Simulation summary

r2SCAN+D3(BJ) predicts that ScHTeSe in Cmc2_1, no. 36 has an atomic volume of 23.7 Å³ per atom.
MACE-MPA-0 (machine-learned potential) predicts that Pb3Sn3S4Se2 in P3m1, no. 156 (-1% strain applied along the [11-20] axis) has an atomic volume of 27.0 Å³ per atom.
MACE-MPA-0 (machine-learned potential) predicts that Pd2BiTe in P-6m2, no. 187 (-1.2% strain applied along the [1-100] axis) has an atomic volume of 22.6 Å³ per atom.
r2SCAN gives Ru3Pd3Al5Sn in Cmm2, no. 35 (-1% isotropic strain within the (001) plane) an atomic volume of 14.1 Å³ per atom.
r2SCAN predicts that In4GaAlAs6 in Cm, no. 8 (-1.6% isotropic strain within the (001) plane) has an atomic volume of 25.9 Å³ per atom.
PBEsol predicts that LaLi5 in F-43m, no. 216 has an atomic volume of 22.5 Å³ per atom.
r2SCAN gives K2SiH6 in Fm-3m, no. 225 an atomic volume of 12.9 Å³ per atom.
r2SCAN predicts that Bi2TeO6 in Cmce, no. 64 has an atomic volume of 13.4 Å³ per atom.
EAM (force field) gives Fe5Co5PtNi in Imm2, no. 44 (-1% isotropic strain within the (001) plane) an atomic volume of 11.3 Å³ per atom.
PBEsol predicts that TiMo15 in Pm-3m has an atomic volume of 15.3 Å³ per atom.
PBEsol predicts that Ga2AlAs3 in Cm, no. 8 has an atomic volume of 22.8 Å³ per atom.
EAM (force field) predicts that Fe3CoPtNi7 in Pmm2, no. 25 has an atomic volume of 11.3 Å³ per atom.
r2SCAN gives CrPt2Zn in P4/mmm, no. 123 an atomic volume of 14.3 Å³ per atom.
HISS+SOC predicts that Pt2Ga5 in R-3m, no. 166 has an atomic volume of 17.8 Å³ per atom.
r2SCAN predicts that V2Pt3 in I4/mmm, no. 139 has an atomic volume of 14.3 Å³ per atom.
SOGGA11 predicts that Ca4Mg4Si3Ge in I4mm, no. 107 (+0.5% isotropic strain within the (001) plane) has an atomic volume of 25.6 Å³ per atom.
r2SCAN+rVV10 predicts that Ge2ZnO3 in P2_1/m, no. 11 has an atomic volume of 14.2 Å³ per atom.
optPBE-vdW gives Ba2Pd4AuSb3 in P-4m2, no. 115 an atomic volume of 24.7 Å³ per atom.
MACE-MPA-0 (machine-learned potential) predicts that Cd4SnSe5 in R-3m, no. 166 has an atomic volume of 24.4 Å³ per atom.
r2SCAN gives InAu2Sb in P4/mmm an atomic volume of 23.0 Å³ per atom.
r2SCAN+D3(BJ) gives Ag15P4S16Cl3 in I-43d, no. 220 (+3% isotropic strain within the (110) plane) (remark: doubtful: the cells may differ in a second way, such as a distortion that only some of them made, so their differences needn't come from the stated change) an atomic volume of 21.4 Å³ per atom. Experimentally, unstrained Ag15P4S16Cl3 (I-43d) has a volume of 21.49 Å³/atom (diffraction).
r2SCAN+rVV10 predicts that CuAg3Mo2Te8 in F222 (+2% biaxial strain in the (010) plane) has an atomic volume of 31.8 Å³ per atom.
PBEsol predicts that Cs3Au2I in C2/m (C2/m order) has an atomic volume of 49.0 Å³ per atom.
MACE-MPA-0 (machine-learned potential) predicts that Sr2TiBiSe6 in R-3, no. 148 has an atomic volume of 28.6 Å³ per atom.